Computed values

O₅TaV [P2/m]; BLYP (remark: doubtful); effective mass of electrons 1.00 m_e
MoN₂Nb [P6̄m2], +1.6% uniaxial strain along [0001], other dimensions held; revPBE; calculated E_gap 0.00 eV
HfNbNi2 [P4/mmm], at 6 GPa; PBE; D(EF) 1.024 states/eV per atom
N₈Sn₅Zr [F4̄3m]; PET-OMAD-S (machine-learned potential) (remark: without LO-TO splitting); highest Γ-point phonon frequency 775 cm⁻¹
FeSb₃Zr₅ [P6₃/mcm]; PBE; formation energy from the elements -0.63 eV atom⁻¹
FeVO₄ (ferric vanadate) [Cmmm]; MACE-MPA-0 (machine-learned potential) (remark: not the ground state; without LO-TO splitting); highest Γ-point phonon frequency 682 cm⁻¹
Al₂NbO₆Sr [I4̄2m]; PBE; average DOS within approximately ±0.2 eV of the Fermi level 0.487 states/eV per atom
cubic STO, -1.6% uniaxial strain along [111]; PBEsol; calculated E_gap 1.76 eV; vs experiment: unstrained SrTiO3 (perovskite, Pm-3m): band gap 3.26 eV
PtS₄Sn, two-dimensional (2D) nanosheet, +3% uniaxial strain along a shortest lattice vector; LDA; effective mass of electrons 0.51 m_e
AlMg₂Tl [F4̄3m]; r²SCAN; density 5.204 g/cc; average nearest-neighbor distance 3.073 Å; a 7.096 Å; average of the 8 shortest interatomic distances from the Al site 3.073 Å
AgHgNaO₂ [I4mm]; MACE-MPA-0 (machine-learned potential); K0 50 GPa
L10 GaMn [P4/mmm], at 3 GPa; PBE; average DOS within approximately ±0.2 eV of the Fermi level 0.461 states/eV per atom; Fermi-surface average of vF 5.302 10⁵ m/s; spin polarisation near the Fermi level -26.56 %; max. atomic spin moment ms 2.432 μ_B
CsPbCl₃ (cesium lead trichloride) [Pnma]; PW91; formation energy from the elements -1.76 eV atom⁻¹
Li₃As (lithium arsenide) [P6₃/mmc]; revPBE+D3(BJ); atomic volume 14.0 A^3/atom; vs experiment: volume 16.27 Å³/atom (diffraction)
CdO₄Sn₃ [P4/mmm]; PBE; a 3.547 Å; density 6.778 g/cc
Janus SSeSn [P3m1]; LDA; K0 40 GPa
CHfNTi [P4/mmm]; MACE-MPA-0 (machine-learned potential); atomic volume 11.1 A^3/atom
gamma-tellurium dioxide; PBE; atomic volume 16.8 A^3/atom; vs experiment: volume 15.23 Å³/atom (diffraction)
ordered In₀.₅Sc₀.₅N [P4̄m2]; GW (G0W0@PBE); calculated E_gap 2.09 eV
Al₂Sn [P3̄m1]; PBE; formation energy from the elements 0.18 eV atom⁻¹
Ga₃S₄Sb [I4/mmm], -1.5% biaxial strain in the (001) plane; r²SCAN; strain perpendicular to the (001) plane 1.210 %
galena (lead(II) sulfide) [Fm3̄m]; PET-OMat-S (machine-learned potential); speed of sound (longitudinal, polycrystalline) 3.386 km/s; shear sound speed (polycrystalline) 1.896 km/s; Debye temperature (elastic) 209.3 K; vs experiment: longitudinal speed of sound 3.65 km/s (from the elastic moduli and density), transverse speed of sound 2.049 km/s (295 K, Voigt-Reuss-Hill average of measured elastic constants), Debye temperature 227 K (200 K, calorimetric)
Fe (iron) [I4/mmm], +0.8% biaxial strain in the (001) plane; MACE-MPA-0 (machine-learned potential); atomic volume 10.4 A^3/atom; vs experiment: unstrained Fe (Im-3m): volume 11.64 Å³/atom (10 K, diffraction)
HfW3Se8 [P1]; MACE-MPA-0 (machine-learned potential); K0 75 GPa
CoRh [P6̄m2], +1.5% biaxial strain in the (11-20) plane, other dimensions held; rVV10; net spin moment 1.27 μ_B/atom
GePt₂SiTi₂ [Pmn2₁]; SevenNet-0 (machine-learned potential); GH 20.49 GPa; Hill-averaged Young's modulus 58.90 GPa; ν_VRH 0.437; speed of sound (longitudinal, polycrystalline) 4.181 km/s; shear sound speed (polycrystalline) 1.399 km/s; Debye temperature (elastic) 190.0 K
ordered WS₁.₅Se₀.₅, two-dimensional (2D) nanosheet; GFN1-xTB (tight binding); directional harmonic mean hole mass ⟨1/mh*⟩⁻¹ 0.711 m_e
ReS₂Te₂W [P6̄m2], at 1 GPa; rev-vdW-DF2; average DOS within approximately ±0.2 eV of the Fermi level 0.340 states/eV per atom
GeO₈SiZr₂ [I4̄]; PBEsol; formation energy from the elements -2.91 eV atom⁻¹
In3GaSe6 [R3]; SCAN (remark: doubtful); average DOS within approximately ±0.2 eV of the Fermi level 0.021 states/eV per atom
MoSeS (molybdenum sulfide selenide) [P6̄m2]; HSE03; calculated smallest valence-to-conduction band gap at the same k-point 1.720 eV
Mo2Re2SSe7 [P3m1]; MS2 (remark: doubtful: it includes the strain energy of another functional's geometry); formation energy from the elements -0.39 eV atom⁻¹